First-principles data

| Formula | Symmetry | System | Functional | Result | experiment |
|---|---|---|---|---|---|
| 2H-WTe2 | - | - | HSE06 | computed smallest direct gap 1.358 eV | - |
| NaMgSbO4 | No. 82 | at 20 GPa | M08-HX | computed smallest direct gap 6.871 eV | - |
| wurtzite CdS | P63mc | - | PBEsol+D3(BJ)+SOC | computed smallest direct gap 1.016 eV | band gap = 2.5 eV |
| Cd2HgSeTe2 | No. 8 | +1.12% shear strain between [001] and [010] | DSH | computed smallest direct gap 1.033 eV | - |
| GeMg4SeTe4 | I4/mmm | at 4 GPa | r2SCAN | computed smallest direct gap 0.923 eV | - |
| BeZnTe2 | No. 160 | +2.4% biaxial strain in the (0001) plane | WC | computed smallest direct gap 1.713 eV | - |
| HgPbCl6 | R-3 | - | AM05 | computed smallest direct gap 0.719 eV | - |
| monoclinic ZnWO4 | - | +2.4% uniaxial strain along [001], other dimensions held | DD-r2SCANH | computed smallest direct gap 5.042 eV | - |
| Ge3Si | P-4m2 | at 6 GPa | LDA | computed smallest direct gap 0.511 eV | - |
| SnSiO4 | No. 65 | -4.5% biaxial strain in the (001) plane | DD-r2SCANH | computed smallest direct gap 6.289 eV | - |
| Ba2BiSbO6 | R-3 | -1% biaxial strain in the (0001) plane | PBEsol+D3(BJ) | computed smallest direct gap 2.455 eV | - |
| InAlPAs | No. 25 | +2% biaxial strain in the (001) plane | HSE06 | computed smallest direct gap 1.819 eV | - |
| Rb2LiIrBr6 | No. 164 | on the lattice of Cs2LiIrBr6 | r2SCAN | computed smallest direct gap 2.070 eV | - |
| Ag2NaAsSe4 | No. 82 | - | r2SCAN | computed smallest direct gap 0.662 eV | - |
| Ga2S2Te | No. 109 | +3% uniaxial strain along [100], other dimensions held | HSE06 | computed smallest direct gap 2.973 eV | - |
| MgO2 | No. 205 | -3% biaxial strain in the (001) plane | HSE06 | computed smallest direct gap 6.774 eV; strain energy Es 17.01 meV/atom; average in-plane stress (tensile positive) -10.14 GPa | MgO2 (Pa-3): optical gap = 4.41 eV (nanostructure, UV-Vis absorption) |